DFT results

With PBEsol, we obtain for ordered In0.5Al0.5Sb [Cm, #8] (+2% strain applied along the [010] axis) a lattice parameter a of 21.77 Å, a b lattice parameter of 4.171 Å, a lattice parameter c of 7.054 Å, a D_calc of 6.304 g cm⁻³, a mean NN distance of 2.883 Å and a minimum first-shell distance around Sb of 2.825 Å.
Calculations on LiAlNb2O6 [Pmm2, #25] (under 8 GPa pressure) with r²SCAN yield a lattice parameter a of 2.921 Å, a b lattice parameter of 9.380 Å, a lattice parameter c of 3.946 Å, a D_calc of 4.850 g cm⁻³ and a mean NN distance of 1.840 Å.
With PBE, we obtain for BaAu2PbO4 [C2/m, #12] (biaxially strained by +1.5% in the (001) plane) a lattice parameter a of 12.62 Å, a b lattice parameter of 3.863 Å, a lattice parameter c of 6.883 Å, a D_calc of 8.123 g cm⁻³, a mean NN distance of 2.111 Å and a minimum first-shell distance around Ba of 2.656 Å.
With PBE, we obtain for Ho4Pt5Ni2Si2 [Pbam, #55] a lattice parameter a of 6.788 Å, a b lattice parameter of 16.87 Å and a lattice parameter c of 4.022 Å.
In experiments on ZnTe (P63mc), a = 4.31, c = 7.09 Å (wurtzite, 298 K). In experiments on ZnTe (zincblende, F-43m), the density is 5.636 g/cm³. With PBEsol, we obtain for wurtzite ZnTe a lattice parameter a of 4.281 Å, a lattice parameter c of 7.045 Å, a D_calc of 5.732 g cm⁻³, a mean NN distance of 2.627 Å, a minimum first-shell distance around Te of 2.627 Å and a longest Te–X distance (X = first-shell neighbor) of 2.632 Å.
Calculations on Mg2AsO5 [Pnnm, #58] (-1% strain applied along the [010] axis) with PBEsol yield a lattice parameter a of 8.244 Å, a b lattice parameter of 8.305 Å, a lattice parameter c of 6.157 Å, a D_calc of 3.207 g cm⁻³, a mean NN distance of 1.809 Å and a minimum first-shell distance around As of 1.711 Å.
With PBEsol, we obtain for IrCo [R-3m, #166] (biaxially strained by -1.6% in the (11-20) plane) a lattice parameter a of 2.610 Å, a lattice parameter c of 12.22 Å, a D_calc of 17.14 g cm⁻³, a mean NN distance of 2.527 Å, a minimum first-shell distance around Co of 2.527 Å and a longest Co–X distance (X = first-shell neighbor) of 2.660 Å.
Calculations on MgZn2O3 [C2/m] (C2/m order with 50% unlike pairs) with PBEsol yield a lattice parameter a of 15.61 Å, a b lattice parameter of 3.009 Å, a lattice parameter c of 5.203 Å, a D_calc of 5.854 g cm⁻³, a mean NN distance of 2.117 Å and a β (conventional cell) of 109.4 °.
With PBE, we obtain for Al4PAs2Sb [P3m1] a lattice parameter a of 4.087 Å, a lattice parameter c of 13.48 Å, a D_calc of 3.494 g cm⁻³ and a mean NN distance of 2.478 Å.
Calculations on MgCd2SnO4 [Amm2, #38] (-1% strain applied along the [010] axis) with r2SCAN+D3(BJ) yield a lattice parameter a of 3.728 Å, a b lattice parameter of 6.824 Å, a lattice parameter c of 9.282 Å, a D_calc of 6.074 g cm⁻³, a mean NN distance of 2.046 Å and a minimum first-shell distance around Mg of 1.941 Å.
With PBEsol, we obtain for In4Al3P3As4 [R3m] (-1% biaxial strain in the (0001) plane) a lattice parameter a of 4.076 Å, a lattice parameter c of 71.03 Å, a D_calc of 4.547 g cm⁻³, a mean NN distance of 2.460 Å, a minimum first-shell distance around As of 2.479 Å and a longest As–X distance (X = first-shell neighbor) of 2.631 Å.
Calculations on SbGaSe2Te [Pm, #6] (+3% strain applied along the [100] axis) with PBE+D3(BJ) yield a lattice parameter a of 7.116 Å, a b lattice parameter of 3.894 Å, a lattice parameter c of 9.570 Å, a D_calc of 6.162 g cm⁻³, a mean NN distance of 2.722 Å and a minimum first-shell distance around Ga of 2.551 Å.
In experiments on CuInSe2 (chalcopyrite, I-42d) at ambient pressure, the density is 5.77 g/cm³. Calculations on CuAu-ordered CuInSe2 (under 1.5 GPa pressure) with PBEsol yield a lattice parameter a of 4.072 Å, a lattice parameter c of 5.696 Å, a D_calc of 5.914 g cm⁻³, a mean NN distance of 2.434 Å, a minimum first-shell distance around In of 2.600 Å and a longest In–X distance (X = first-shell neighbor) of 2.600 Å.
Calculations on GeSi7 [P-43m] (-1% uniaxial strain along [111]) with PBE yield a lattice parameter a of 5.487 Å, a D_calc of 2.707 g cm⁻³, a mean NN distance of 2.364 Å, a minimum first-shell distance around Ge of 2.395 Å, a longest Ge–X distance (X = first-shell neighbor) of 2.407 Å and an avg. transverse strain ε_T of 0.173 %.
Calculations on PdNiAu2Sn4 [P-3m1, #164] with PBEsol yield a lattice parameter a of 4.132 Å, a lattice parameter c of 10.85 Å, a D_calc of 10.71 g cm⁻³ and a mean NN distance of 2.662 Å.
With PBE, we obtain for SrMn9Ge2 [I4_1/amd, #141] a lattice parameter a of 10.10 Å and a lattice parameter c of 6.427 Å.
Calculations on Ti2SnSiO8 [Pmmm] (at 8 GPa) with r²SCAN yield a lattice parameter a of 2.925 Å, a b lattice parameter of 6.365 Å, a lattice parameter c of 6.425 Å, a D_calc of 5.143 g cm⁻³, a mean NN distance of 1.880 Å and a minimum first-shell distance around O of 1.841 Å.
With PBEsol, we obtain for FeCoNi2 [R-3m, #166] (biaxially strained by -0.5% in the (0001) plane) a lattice parameter a of 2.445 Å, a lattice parameter c of 24.34 Å, a D_calc of 9.177 g cm⁻³, a mean NN distance of 2.445 Å, a minimum first-shell distance around Ni of 2.445 Å and a longest Ni–X distance (X = first-shell neighbor) of 2.483 Å.
As measured, Sn (A5, I41/amd) has a density of 7.3 g/cm³ (298 K). Calculations on Sn [P6_3/mmc, #194] with r²SCAN yield a lattice parameter a of 4.635 Å, a lattice parameter c of 15.20 Å, a D_calc of 5.578 g cm⁻³ and a mean NN distance of 2.838 Å.
Calculations on SnGe3 [P3m1] (-0.8% biaxial strain in the (0001) plane) with PBEsol yield a lattice parameter a of 4.121 Å, a lattice parameter c of 6.896 Å, a D_calc of 5.511 g cm⁻³, a mean NN distance of 2.505 Å, a minimum first-shell distance around Sn of 2.579 Å and a longest Sn–X distance (X = first-shell neighbor) of 2.648 Å.
Calculations on NbWMo2S8 [Cm, #8] (+2.4% strain applied along the [010] axis) with PBE+D3(BJ) yield a lattice parameter a of 11.82 Å, a b lattice parameter of 3.275 Å, a lattice parameter c of 11.03 Å, a D_calc of 5.705 g cm⁻³, a mean NN distance of 2.404 Å and a minimum first-shell distance around W of 2.386 Å.
Calculations on Mn5FeSn2 [Amm2, #38] (biaxially strained by -2.4% in the (010) plane) with PBE yield a lattice parameter a of 4.198 Å, a b lattice parameter of 5.572 Å, a lattice parameter c of 9.190 Å, a D_calc of 8.776 g cm⁻³, a mean NN distance of 2.500 Å and a minimum first-shell distance around Fe of 2.433 Å.
Measurements on InVO4 (Cmcm) find a = 5.758, b = 8.53, c = 6.587 Å (powder X-ray diffraction, on the paper's own axes). Measurements on InVO4 (phase not stated) find a density of 4.61 g/cm³ (crystalline phase). With LDA, we obtain for CrVO4-type InVO4 a lattice parameter a of 5.685 Å, a b lattice parameter of 8.402 Å, a lattice parameter c of 6.561 Å, a D_calc of 4.869 g cm⁻³ and a mean NN distance of 1.763 Å.
Calculations on MgCdZn2O4 [P3m1] (at 4 GPa) with LDA yield a lattice parameter a of 3.238 Å, a lattice parameter c of 10.66 Å, a D_calc of 5.687 g cm⁻³, a mean NN distance of 1.952 Å, a minimum first-shell distance around O of 1.916 Å and a longest O–X distance (X = first-shell neighbor) of 2.160 Å.